Computed values

Ge$_{2}$Hf$_{3}$ in P4/mbm, under 10 GPa pressure | HSE06 | calculated E$_{gap}$: 0.00 eV; vs experiment: Ge2Hf3 (P4/mbm) at ambient pressure: band gap = 0 eV (metallic, no gap)
MoO$_{12}$W$_{3}$ in Pmm2, +0.5% equibiaxial strain in (010) | HSE06@PBE | calculated E$_{gap}$: 1.99 eV
ZnAl2HfN4 in I-42m | DD-r²SCANH | calculated E$_{gap}$: 4.21 eV
Hg$_{3}$Se$_{5}$Zn$_{2}$ in Cm, ε = +3% along [100], all other strain components zero | vdW-DF2 | calculated E$_{gap}$: 0.00 eV
Sb$_{2}$VZr$_{6}$ in P$\bar{6}$2m | PBEsol+DMFT | calculated E$_{gap}$: 0.00 eV
InGa5N3As3 in Pmm2 | HSE06 | calculated E$_{gap}$: 0.00 eV
ZnSe (zinc selenide) in R3m | MS2 | calculated E$_{gap}$: 1.62 eV; vs experiment: ZnSe (cubic, F-43m): band gap = 2.8 eV
Au$_{3}$NbNi in C2/c | r2SCAN | calculated E$_{gap}$: 0.00 eV